| formula | symmetry | system | theory | remark | result | lab value |
|---|---|---|---|---|---|---|
| (11-20)-oriented hexagonal Sc4GaC2Bi surface | No. 187 | t_film = 6.7 Å | DFT (LDA) | - | density of states within about 0.2 eV of the Fermi level 0.346 states/eV per atom | - |
| Ta3Nb2CrC6 | P3m1 | neutral Cr-on-Ta antisite (site 2 of 3), 48-atom cell | DFT-PBEsol | - | density of states within about 0.4 eV of the Fermi level 0.424 states/eV per atom; spin polarisation near the Fermi level 14.05 %; net spin moment of the cell 5.45 μB; largest spin moment on one atom 1.210 μB | - |
| (11-20)-oriented rhombohedral SrSn2As2 surface | No. 166 | t_film = 6.3 Å | HISS+SOC | - | computed band gap 1.22 eV | - |
| tetragonal Sr2Ag3In4Sn | No. 115 | - | v2-sregTM | - | density of states within about 0.4 eV of the Fermi level 0.416 states/eV per atom | - |
| trigonal Au3In4Sn2 | No. 164 | neutral Au on the Sn site, 36 atoms per supercell, pure elements as reference | r2SCAN+SOC | doubtful: it includes the strain energy of another functional's geometry | defect formation energy 0.00 eV | - |
| cubic ScHfIrPd | No. 216 | - | DFT-PBEsol | - | density of states within about 0.2 eV of the Fermi level 0.656 states/eV per atom; mean Fermi velocity 4.815 10⁵ m/s; shear modulus (Hill average) 41.70 GPa; Young's modulus (Hill average) 115.8 GPa; elastic constant C11 200.7 GPa; elastic constant C12 159.7 GPa | - |
| rhombohedral Na3InCl6 | No. 148 | substitutional Br on the Cl site, substitution level 1/18 | rMS-RPBEl | doubtful: it includes the strain energy of another functional's geometry | substitution energy 0.39 eV | - |
| (11-20)-oriented rhombohedral Cr2HfVN4 surface | No. 160 | t_film = 6.0 Å | DFT-PBEsol | - | computed band gap 0.00 eV | - |
| In3GaAs2Sb2 | Pmm2 | Bi substituting for Sb, 1 in 8 | DFT-PBEsol | - | substitution energy 0.38 eV | - |
| rhombohedral PdPt3Te8 | No. 148 | - | MACE-MPA-0 (machine-learned potential) | - | energy of formation -0.32 eV per atom | - |
| IrCo4 | I4/m | (110) surface, 7.9 Å film | DFT-PBEsol | - | net moment 1.37 μB per atom | - |
| tetragonal KAuC2 | No. 123 | - | PET-OMAD-S (machine-learned potential) | - | energy of formation 0.25 eV per atom | - |
| orthorhombic BaYCuTe3 | No. 63 | - | DFT-r2SCAN | - | lattice constant a 4.436 Å; lattice constant b 14.95 Å; lattice constant c 11.43 Å | a = 4.401, b = 14.706, c = 11.287 Å (diffraction, on the paper's own axes) |
| (100)-oriented tetragonal Sr4BiTe2Br surface | No. 139 | t_film = 13.2 Å | DFT-HSE06 | - | mean distance to the nearest neighbour 3.272 Å; distance between the film's outermost nuclei 10.31 Å; shortest distance between two atoms 3.211 Å | - |
| (010)-oriented orthorhombic SrZn2Al5 surface | No. 71 | t_film = 14.6 Å | DFT-r2SCAN | - | work function 4.00 eV | - |
| BaPtO3 | P63mc | - | DFT-PBEsol | - | elastic constant C44 11.65 GPa; Poisson's ratio (Hill average) 0.323 | - |